DFT results

HfSnS4 in P2/m; r²SCAN+D3(BJ); unit-cell parameter a: 5.917 Å; b-axis length: 3.629 Å; unit-cell parameter c: 6.362 Å; density: 5.173 g/cm³; mean NN distance: 2.540 Å; angle β between the conventional lattice vectors a and c: 91.26 °
In2GaTe2Se in P3m1; r2SCAN meta-GGA; unit-cell parameter a: 4.253 Å; unit-cell parameter c: 10.40 Å; density: 6.457 g/cm³; mean NN distance: 2.968 Å; minimum nearest-neighbour distance: 2.878 Å
indium antimonide, thin film exposing the (100) face, thickness ≈ 12 Å; rVV10; unit-cell parameter a: 3.170 Å; b-axis length: 5.805 Å; mean NN distance: 3.057 Å; vertical height h between the lowest and highest atoms: 10.23 Å
HgZn3S2Se2 in Cm, Al replacing Zn (Al_{Zn}) (next to 2 S and 2 Se), 8.33% Al doping; DFT (PBE); unit-cell parameter a: 13.41 Å; b-axis length: 4.049 Å; unit-cell parameter c: 7.071 Å; mean dopant-site bond length (CN = 4): 2.360 Å; per-atom volume change ΔV/V0: 1.146 %
Ti3VO8 in C222; DFT (PBEsol); unit-cell parameter a: 5.319 Å; b-axis length: 9.463 Å; unit-cell parameter c: 5.321 Å; density: 3.999 g/cm³; mean NN distance: 1.914 Å; average distance between Ti and its 6 nearest neighbours: 1.948 Å
PbF2 in Fm-3m; DFT (PBE); unit-cell parameter a: 5.992 Å; density: 7.568 g/cm³; mean NN distance: 2.595 Å; minimum nearest-neighbour distance: 2.595 Å [lab value: a = 5.939 Å (powder XRD), density = 7.79 g/cm³ (fluorite, single crystal, 300 K, X-ray density)]
ordered W0.5Mo0.5O3 in Pm, +3% biaxial strain in the (001) plane, indexed on the ordered cell; rVV10; unit-cell parameter a: 3.992 Å; b-axis length: 3.858 Å; unit-cell parameter c: 7.017 Å
MgCdHgS3 in P3m1, Ga substituting for Hg, 1 in 4; r2SCAN meta-GGA; unit-cell parameter a: 4.125 Å; unit-cell parameter c: 9.975 Å; mean dopant-site bond length (CN = 4): 2.313 Å; per-atom volume change ΔV/V0: -0.835 %
Mg7V in Fm-3m, Na replacing Mg (Na_{Mg}) (next to 12 Mg), 14.3% Na doping; DFT (PBE) (remark: not the ground state); unit-cell parameter a: 8.929 Å; mean dopant-site bond length (CN = 12): 3.157 Å; per-atom volume change ΔV/V0: 3.130 %
RuNiGe2 in P4/mmm; DFT (PBEsol); unit-cell parameter a: 3.012 Å; unit-cell parameter c: 5.738 Å; density: 9.730 g/cm³; mean NN distance: 2.551 Å; minimum nearest-neighbour distance: 2.533 Å
HfSnSi2O8 in I-4m2, Al substituting for Sn, 1 in 4; DFT (PBE); unit-cell parameter a: 6.556 Å; unit-cell parameter c: 6.076 Å; mean dopant-site bond length (CN = 8): 2.197 Å; per-atom volume change ΔV/V0: -1.227 %
SnGeSiN4 in Pm, C replacing N (C_{N}) (site 8 of 8), 6.25% C doping; DFT (PBEsol); unit-cell parameter a: 8.040 Å; b-axis length: 3.146 Å; unit-cell parameter c: 8.120 Å; mean dopant-site bond length (CN = 3): 1.913 Å; per-atom volume change ΔV/V0: 1.381 %